| formula | symmetry | case | functional | remark | highest Γ-point phonon frequency [cm^-1] | observed |
|---|---|---|---|---|---|---|
| Ga<sub>3</sub>InN<sub>4</sub> | R3m | - | DFT-r2SCAN | without LO-TO splitting | 729 | - |
| Al2TeSe | P-6m2 | - | r²SCAN+D3(BJ) | without LO-TO splitting | 455 | - |
| Y<sub>4</sub>AsBiSb<sub>2</sub> | Cmmm | (001)-plane biaxial strain: -2.4% | DFT-r2SCAN | without LO-TO splitting | 203 | - |
| AgHg<sub>2</sub>AlTe<sub>4</sub> | I-42m | under 1.5 GPa | DFT-HSE06 | without LO-TO splitting | 313 | - |
| Ca<sub>4</sub>Mn<sub>4</sub>Sn<sub>3</sub>Ge | I4mm | at the lattice parameters of Sr<sub>4</sub>Mn<sub>4</sub>Sn<sub>3</sub>Ge | MACE-MPA-0 (machine-learned potential) | without LO-TO splitting | 173 | - |
| wurtzite ZnO | P63mc | +1.6% biaxial strain in the (11-20) plane, other dimensions held | DFT-PBEsol | without LO-TO splitting | 513 | ZnO (P63mc): highest zone-centre phonon 552 cm⁻¹ (the silent B1 mode, at 10 K, by inelastic neutron scattering, on a single crystal) |
| Sn<sub>2</sub>SiC | P3m1 | - | DFT-r2SCAN | without LO-TO splitting | 804 | - |
| Co<sub>2</sub>NiSn<sub>3</sub> | C2/m | - | DFT-PBEsol | without LO-TO splitting | 272 | - |
| ScIrCoIn | F-43m | - | SevenNet-l3i5 (machine-learned potential) | without LO-TO splitting | 200 | - |
| GaAl<sub>2</sub>As<sub>3</sub> | C222<sub>1</sub> | - | GFN1-xTB (tight binding) | without LO-TO splitting | 351 | - |
| Pt<sub>2</sub>Ge | P6<sub>3</sub>/mmc | - | HSE12+SOC | without LO-TO splitting | 260 | - |
| MgTe | F-43m | - | optB88-vdW | without LO-TO splitting | 233 | MgTe (phase not stated): zone-centre TO phonon 235 cm⁻¹ (300 K, Raman spectroscopy) |
| RhAg4 | I4/m | - | HISS | without LO-TO splitting | 168 | - |
| WNi2 | Cmcm | - | DFT-PBEsol | without LO-TO splitting | 277 | - |
| Cs2PtCl2Br2 | Pmm2 | -2% biaxial strain in the (001) plane | PET-OMAD-S (machine-learned potential) | without LO-TO splitting | 314 | - |
| B<sub>3</sub>AlSb<sub>3</sub>As | Amm2 | under 1.5 GPa | DFT (LDA) | without LO-TO splitting | 616 | - |
| Y<sub>2</sub>TeSeH<sub>2</sub> | P-6m2 | - | PET-OMat-S (machine-learned potential) | without LO-TO splitting | 1026 | - |
| Hf<sub>2</sub>Si<sub>3</sub>C<sub>4</sub>Ge | R3m | under 6 GPa | DFT-r2SCAN | without LO-TO splitting | 849 | - |
| CaScAg<sub>2</sub>Pb<sub>2</sub> | P-3m1 | at the lattice parameters of CaScCu<sub>2</sub>Pb<sub>2</sub> | PET-OMat-S (machine-learned potential) | without LO-TO splitting | 217 | - |
| copper germanium telluride | Imm2 | -2.25% axial strain in the [001] direction | PET-OMat-S (machine-learned potential) | without LO-TO splitting | 208 | - |
| Sn2PbGeSe2Te2 | Pm | +1.6% biaxial strain in the (001) plane, other dimensions held | r²SCAN+rVV10 | without LO-TO splitting | 193 | - |
| AgAl4 | R-3m | +2% uniaxial strain along [11-20], other dimensions held | DFT-HSE06 | without LO-TO splitting | 321 | - |
| HfZr<sub>3</sub>Ag<sub>2</sub> | P4mm | - | DFT-HSE06 | without LO-TO splitting | 212 | - |
| Ag<sub>2</sub>GaBO<sub>4</sub> | I-4 | (001)-plane biaxial strain: -0.75% | DFT-r2SCAN | without LO-TO splitting | 885 | - |
| C15 NbCo2 | Fd-3m | +2% uniaxial strain along [111] | SevenNet-0 (machine-learned potential) | without LO-TO splitting | 295 | - |
| CrCdInF<sub>6</sub> | P312 | - | DFT-PBEsol | without LO-TO splitting | 487 | - |
| SrVF<sub>6</sub> | R-3m | - | DFT-HSE06 | doubtful: the cells may differ in a second way, such as a distortion that only some of them made, so their differences needn't come from the stated change; without LO-TO splitting | 644 | - |
| Hf3Zn2In | P4/mmm | - | DFT-HSE06 | without LO-TO splitting | 181 | - |
| IrCu<sub>8</sub> | I4/mmm | ε = +1.5% along [110], all other strain components zero | DFT-PBEsol | without LO-TO splitting | 236 | - |
| Y<sub>6</sub>NbO<sub>12</sub> | R-3 | - | DFT-PBEsol | without LO-TO splitting | 724 | - |
| ferroelectric LiNbO3 | R3c | +1% biaxial strain in the (11-20) plane | PET-OMat-S (machine-learned potential) | without LO-TO splitting | 846 | unstrained LiNbO3 (R-3): highest zone-centre phonon 738 cm⁻¹ (powder, Raman scattering) |
| Ti<sub>4</sub>RhPd | P4/mmm | (001)-plane biaxial strain: -1% | DFT-HSE06 | without LO-TO splitting | 342 | - |